Simulation summary

[LDA] NiPtCoFe (P4mm, tetragonal): cell length a = 2.582 Å, c lattice constant = 6.983 Å, ρ_calc = 13.15 g cm⁻³, average nearest-neighbour interatomic distance = 2.472 Å, minimum nearest-neighbour distance = 2.427 Å
[LDA] GST (Cm, monoclinic), (010)-oriented surface, 12.0 Å film: calculated smallest direct gap = 0.559 eV; vs experiment: bulk Ge2Sb2Te5 (alloy, P-3m1): optical gap 0.5 eV (optical absorption edge)